Simulation summary

CsPo (Pbam), +2% biaxial strain in the (001) plane by TASK → mh* (harmonic average over directions) 0.780 m0
IrLi4O4 (I4/m) by BEEF-vdW (remark: not the ground state; doubtful) → mh* (harmonic average over directions) 0.902 m0
Al2Cd2O5 (R3m) by r2SCAN → mh* (harmonic average over directions) 2.636 m0
C4H4Cl2 (P-1) by r²SCAN+D3(BJ) (remark: doubtful) → mh* (harmonic average over directions) 3.880 m0
CdCs2ClI3 (Immm) by BEEF-vdW (remark: doubtful) → mh* (harmonic average over directions) 2.738 m0
K4NaLiB2P4 (Cm), at 3 GPa by r2SCAN → mh* (harmonic average over directions) 1.074 m0, median optical excitation energy 4.711 eV
ε-Bi2O3 (Pccn) by PBEsol → mh* (harmonic average over directions) 0.783 m0
PCl5 (P4/nmm) by LDA → mh* (harmonic average over directions) 1.848 m0
Zn5MgSTe3Se2 (Pm) by GLLB-SC → mh* (harmonic average over directions) 0.293 m0
ScInS2 (R3m) by r2SCAN → mh* (harmonic average over directions) 0.314 m0
BaAs2O6 (C2/c), +1.5% strain along [001], no Poisson relaxation by r2SCAN (remark: doubtful) → mh* (harmonic average over directions) 2.125 m0
CrInCs2Br6 (Fm-3m) by r2SCAN (remark: not the ground state) → mh* (harmonic average over directions) 0.174 m0, largest atomic spin magnetic moment 3.038 μB
C6H7NO3 (P21/m), under 3 GPa by HSE06+D3(BJ) (remark: doubtful) → mh* (harmonic average over directions) 1.863 m0
MoSrS4 (I41/amd), +1.5% (001) biaxial strain by r2SCAN → mh* (harmonic average over directions) 2.042 m0, ΔE vs. the undeformed cell 1.692 meV atom⁻¹, average in-plane stress (tensile positive) 0.704 GPa
scheelite-type CaSeO4 by LDA (remark: doubtful) → mh* (harmonic average over directions) 2.724 m0
Ga3AlPAs3 (P3m1) by r²SCAN+D3(BJ) → mh* (harmonic average over directions) 0.212 m0
C9H5N (P-1) by PBEsol+D3 → mh* (harmonic average over directions) 3.216 m0
Zn2Hg2MgS5 (C2221) by PBEsol → mh* (harmonic average over directions) 0.319 m0
C24H18NPS (P-1), under 2 GPa by rVV10 → mh* (harmonic average over directions) 3.566 m0
AgBaPTe4 (I-4) by PBEsol → mh* (harmonic average over directions) 0.399 m0
Tl2MnSiS4 (I-42m), on the lattice of Tl2MnSiSe4 by r²SCAN+rVV10 (remark: doubtful) → mh* (harmonic average over directions) 1.462 m0
Li8TeSe3O16 (P2) by mBJ (remark: doubtful) → mh* (harmonic average over directions) 5.744 m0
NaHS (Cmme) by rev-vdW-DF2 (remark: doubtful: it relaxed to a cell whose proportions differ from the given one's by over 8%) → mh* (harmonic average over directions) 1.401 m0
NbTlBa2O6 (Fm-3m) by mTASK (remark: doubtful) → mh* (harmonic average over directions) 0.598 m0
BiHgBaRb (F-43m) by TPSS → mh* (harmonic average over directions) 0.421 m0
2H-AlCuO2, +1.5% biaxial strain in (10-10), no Poisson relaxation by PBEsol (remark: doubtful) → mh* (harmonic average over directions) 8.421 m0; vs experiment: unstrained AlCuO2 (delafossite 3R, R-3m): hole mass = 0.6 m_e (single crystal, in the basal plane, 300 K, ARPES)
LuKO2 (P63/mmc) by OFR2 → mh* (harmonic average over directions) 1.280 m0
BaNa4As2 (R-3m), +3% biaxial strain in (10-10), no Poisson relaxation by HLE16 → mh* (harmonic average over directions) 0.506 m0
CH4 (I-43m) by HSE06+D3 (remark: doubtful: the pseudopotential, basis or grid may have caused an error) → mh* (harmonic average over directions) 2.058 m0
Al3InAs2P2 (Pm) by vdW-DF2 → mh* (harmonic average over directions) 0.283 m0
Ga2ZnSe4 (Fd-3m) by r2SCAN → mh* (harmonic average over directions) 0.568 m0
SiS2-type BeI2 by LDA+SOC → mh* (harmonic average over directions) 0.648 m0